First-principles data

[HSE06@PBE] tetragonal SiS2, fixed GeS2 cell: calculated band gap Eg = 4.3 eV
[r2SCAN] orthorhombic TiNbCu2 in Pmmm: volume per atom = 14 Å^3/atom
[PBE] AlB2-type YB2: volume per atom = 12 Å^3/atom [observed: volume 11.98 Å³/atom (diffraction)]
[PBEsol] cubic Rb2Se: calculated band gap Eg = 1.8 eV
[r2SCAN] tetragonal CaPbSe2 in P4/mmm: calculated band gap Eg = 0.9 eV
[PBEsol] InAlPAs in Pmm2, -1% biaxial strain in the (001) plane: polycrystalline Poisson's ratio ν (Hill average) = 0.293, longitudinal sound velocity vl (polycrystalline) = 5.258 km s⁻¹, polycrystalline transverse sound velocity = 2.843 km s⁻¹, elastic Debye temperature θD = 328.5 K
[PBE] D022 NbPd3 in I4/mmm: density of states within about 0.2 eV of the Fermi energy = 0.494 states/eV per atom, average band velocity magnitude at EF = 4.419 10⁵ m/s
[MS2] tetragonal ordered Mg0.5Zn0.5Te in P-4m2, biaxially strained by -0.5% in the (001) plane: hole conductivity effective mass (directional harmonic mean) = 0.324 m0
[PBEsol] trigonal ordered Mo0.5W0.5C in P-3m1: density of states within about 0.2 eV of the Fermi energy = 0.330 states/eV per atom, G_Hill = 242.8 GPa, VRH Young's modulus = 601.1 GPa, C11 = 595.5 GPa, C12 = 260.1 GPa, C13 = 224.7 GPa
[PET-OMat-S (machine-learned potential)] ScInN2 in P3m1: bulk modulus K = 122 GPa
[HSE06] trigonal ordered In0.5Al0.5N in P3m1: calculated band gap Eg = 2.1 eV [observed: In0.5Al0.5N (alloy, wurtzite, P63mc): optical gap 2.56 eV (film, sputtered on sapphire, degenerate n-type 10^20-10^21 cm-3, Burstein-Moss shifted)]
[PBEsol] wurtzite MgSe in P63mc, +1% biaxial strain in the (0001) plane: hole conductivity effective mass (directional harmonic mean) = 0.467 m0, strain-induced change in total energy = 1.125 meV per atom, average in-plane stress (tensile positive) = 0.708 GPa
[PBEsol] trigonal SrSn2Si2 in P-3m1: calculated band gap Eg = 0.0 eV
[SevenNet-0 (machine-learned potential)] NiAs-type SnCu, +1% strain applied along the [0001] axis: strain-induced change in total energy = 0.421 meV per atom, applied uniaxial stress (σ > 0 for tension) = 0.714 GPa
[PBEsol] hexagonal ZnS: lattice parameter a = 3.783 Å, unit-cell parameter c = 6.211 Å, volumetric mass density = 4.203 g/cm3, average nearest-neighbour interatomic distance = 2.320 Å, minimum first-shell coordination distance d_min of S = 2.320 Å, maximum distance from S to its first-shell neighbors = 2.324 Å [observed: a = 3.823 Å (298 K, powder X-ray diffraction), density 4.09 g/cm³ (wurtzite 2H, X-ray density)]
[PBEsol] tetragonal CoPtNiAl3 in P4mm: lowest zone-center optical phonon frequency (negative if imaginary) = 82.69 1/cm, ρph(300 K) in the ab plane = 12.00 μΩ·cm, 300 K lattice-scattering resistivity along c = 10.75 μΩ·cm, electron-phonon coupling constant λ = 0.432, electron mean free path (EMFP) at 300 K = 16.75 nm
[PBEsol] rhombohedral MgSiS3 in R-3: C13 = 44.17 GPa, C33 = 139.7 GPa, C44 = 38.47 GPa, polycrystalline Poisson's ratio ν (Hill average) = 0.276, longitudinal sound velocity vl (polycrystalline) = 7.202 km s⁻¹, polycrystalline transverse sound velocity = 4.008 km s⁻¹
[PBEsol] rock-salt ScP in Fm-3m: volume per atom = 18 Å^3/atom [observed: volume 18.74 Å³/atom (diffraction)]
[r2SCAN] cristobalite-type BPO4, +1.5% (001) biaxial strain, out-of-plane dimension fixed (remark: doubtful): maximum distance from O to its first-shell neighbors = 1.528 Å
[PBEsol] tetragonal Cd2HgS2Se in I-4m2 (remark: doubtful: the gap is so narrow that the bands may be inverted): hole conductivity effective mass (directional harmonic mean) = 0.094 m0
[rVV10] trigonal Sn2Cu in P-3m1: formation energy = 0.1 eV per atom
[WC] Hf2ZrTiN4 in I-4m2: volume per atom = 11 Å^3/atom
[PET-OMAD-S (machine-learned potential)] hexagonal MoSb in P-6m2: volume per atom = 19 Å^3/atom
[r2SCAN] TaNbRu2 in P4/mmm: formation energy = -0.3 eV per atom
[WC] rock-salt LiF, +1.5% strain along [001], no Poisson relaxation (remark: doubtful): hole conductivity effective mass (directional harmonic mean) = 2.280 m0
[PBEsol] rhombohedral ordered Sc0.5Al0.5N in R3m: bulk modulus K = 166 GPa
[PBEsol] tetragonal HgAl2Te4 in I-4: lowest zone-center optical phonon frequency (negative if imaginary) = 41.98 1/cm, mean phonon thermal conductivity κph at a temperature of 300 K = 1.816 W/(m K), lattice thermal conductivity κ⊥ (normal to c) at 300 K = 1.871 W/(m K), κL,c(300 K) = 1.704 W/(m K), Tr(κL)/3 at 300 K with zero isotopic mass variance = 1.831 W/(m K)
[PBEsol] cubic ordered CdTe0.75Se0.25 in P-43m: G_Hill = 14.33 GPa, VRH Young's modulus = 38.77 GPa, highest zone-center phonon frequency of the computed cell = 165.9 1/cm, excess enthalpy over a mechanical mixture of F-43m CdTe and F-43m CdSe = 9.787 meV per atom, polycrystalline Poisson's ratio ν (Hill average) = 0.353, longitudinal sound velocity vl (polycrystalline) = 3.297 km s⁻¹
[PBEsol] trigonal SrAl2Ge2 in P-3m1 (remark: doubtful): ρph(300 K) in the ab plane = 53.97 μΩ·cm, 300 K lattice-scattering resistivity along c = 160.8 μΩ·cm, electron-phonon coupling constant λ = 0.193, electron mean free path (EMFP) at 300 K = 13.73 nm
[PBEsol] trigonal Nb2MoCN2 in P3m1: volume per atom = 11 Å^3/atom
[PBE] wurtzite CdTe in P63mc: volume per atom = 36 Å^3/atom [observed: CdTe (F-43m): volume 34.01 Å³/atom (diffraction)]
[PBE+D3(BJ)] orthorhombic SiC in Cmmm, +6.75% [010]/[100] shear strain: G_Hill = 56.92 GPa, VRH Young's modulus = 146.3 GPa, strain-induced change in total energy = 2.749 meV per atom, shear stress σs = 0.971 GPa, polycrystalline Poisson's ratio ν (Hill average) = 0.286 [observed: unstrained SiC (phase not stated): shear modulus 174 GPa (ceramic, reaction bonded, density 3210 kg/m3), Young's modulus 420 GPa (297 K, CVD), Poisson's ratio 0.19 (ceramic, sintered)]